Calculations on AgCuAl3 in P3m1 with GGA-PBEsol yield a bulk resistivity × MFP, c direction of 13.71 10⁻¹⁶ Ω m².
With r2SCAN meta-GGA, we obtain for Ge2InScTe5 in P3m1, No. 156 (remark: doubtful) a N(E) within ~0.2 eV of E_F of 0.131 states/eV per atom.
Calculations on WSe3 (tungsten selenide) in P6/mmm, No. 191 with PET-OMAD-S (machine-learned potential) yield an average volume per atom of 31 Å3/atom.
With revPBE, we obtain for ordered Mg0.25Cd0.75Se in Amm2, No. 38 (-3% uniaxial strain along [100]) an electron effective mass of 0.10 m0.
Calculations on hexagonal Na3Sb (+1.6% biaxial strain in the (0001) plane) with PET-OMAD-S (machine-learned potential) yield an average volume per atom of 30 Å3/atom. As measured, unstrained Na3Sb (P63/mmc) has a volume of 29.48 Å³/atom (diffraction).
Calculations on Ta4Si3Ge in Pmmm with GGA-PBEsol yield an average volume per atom of 16 Å3/atom.
Calculations on ZrNbC2 (zirconium niobium carbide) in P-6m2, No. 187 with PW91 yield a N(E) within ~0.2 eV of E_F of 0.712 states/eV per atom and a mean Fermi velocity ⟨v_F⟩ of 2.941 10⁵ m/s.
Calculations on Hf3SnO8 (hafnium tin oxide) in P-4m2, No. 115 (at 12 GPa) with HSE03 yield a calculated energy band gap of 4.0 eV.
With GGA-PBEsol, we obtain for B1 AgCl a theoretical density of 5.897 g/cm3, an average nearest-neighbour interatomic distance of 2.722 Å, a lattice constant a of 5.445 Å and a mean Ag-site bond distance (CN = 6) of 2.722 Å. In the lab, it shows a density of 5.56 g/cm³ (face centered cubic) and a = 5.549 Å (chlorargyrite, rock salt, 299 K, X-ray diffraction).
With MACE-MPA-0 (machine-learned potential), we obtain for SnO2 (tin oxide) in I-4, No. 82 an average volume per atom of 25 Å3/atom. Measurements on SnO2 (P42/mnm) find a volume of 11.91 Å³/atom (diffraction).
With mBJ, we obtain for Hg3O5Si in P4/nmm, No. 129 a calculated energy band gap of 0.8 eV.
Calculations on InN2OTa in C2/m, No. 12 with GGA-PBEsol yield a formation energy of -1.0 eV per atom.
With r2SCAN meta-GGA, we obtain for NiSb2 in Pnnm a frequency of the lowest Γ-point optical mode (negative values denote imaginary frequencies) of 88.57 cm^-1.
Calculations on HfZrGe2O8 in I-4 (+1% biaxial strain in the (100) plane) with GGA-PBE yield a c lattice constant of 10.75 Å, a theoretical density of 6.968 g/cm3, an average nearest-neighbour interatomic distance of 1.856 Å, a shortest O nearest-neighbour distance of 1.797 Å, a first-shell O bond distance (max.) of 1.801 Å and a strain perpendicular to the (100) plane of -0.747 %.
Calculations on hexagonal close-packed Ni with SCAN yield an average volume per atom of 10 Å3/atom. When Ni (Fm-3m) is measured, the volume is 10.94 Å³/atom (293 K, diffraction).
Calculations on SeSnTeZn in Pm, No. 6 with rVV10 yield a mean Zn-site bond distance (CN = 3) of 2.648 Å.
With rev-vdW-DF2, we obtain for WReS4 (tungsten rhenium sulfide) in P-6m2, No. 187 (at 2 GPa) a lattice constant a of 3.145 Å, a c lattice constant of 11.97 Å, a theoretical density of 8.069 g/cm3, an average nearest-neighbour interatomic distance of 2.407 Å, a shortest Re nearest-neighbour distance of 2.403 Å and a first-shell Re bond distance (max.) of 2.403 Å.
Calculations on Al2AsGa2P3 in Pm, No. 6 (-0.8% uniaxial strain along [100]) with HSE06@PBE yield a calculated energy band gap of 1.9 eV.
Calculations on FMgNZn in P-6m2, No. 187 with GGA-PBE yield a frequency of the lowest Γ-point optical mode (negative values denote imaginary frequencies) of 133.6 cm^-1.
Calculations on ordered In0.5Ga0.5As in Fdd2, No. 43 with r2SCAN meta-GGA yield an energy relative to the Pmn21 ordering of -6.997 meV atom⁻¹.
Calculations on Na2SnWO6 (sodium tin tungsten oxide) in R-3, No. 148 with GGA-PBEsol yield a frequency of the lowest Γ-point optical mode (negative values denote imaginary frequencies) of 70.61 cm^-1 and a direction-averaged optical dielectric constant of 4.780.
Calculations on RuIr3Si8 (ruthenium iridium silicide) in C2/m, No. 12 with rSCAN yield a N(E) within ~0.4 eV of E_F of 0.400 states/eV per atom.
Calculations on Nb3Ru6Co2Ni intermetallic in Pmm2, No. 25 (at 8 GPa) with GGA-PBE yield a N(E) within ~0.4 eV of E_F of 0.976 states/eV per atom.
Calculations on FeCoB (iron cobalt boride) in Fmmm, No. 69 (+4.5% shear strain between [010] and [100]) with PET-OMat-S (machine-learned potential) yield a strain energy of 6.920 meV atom⁻¹ and a shearing stress (τ) of 5.569 GPa.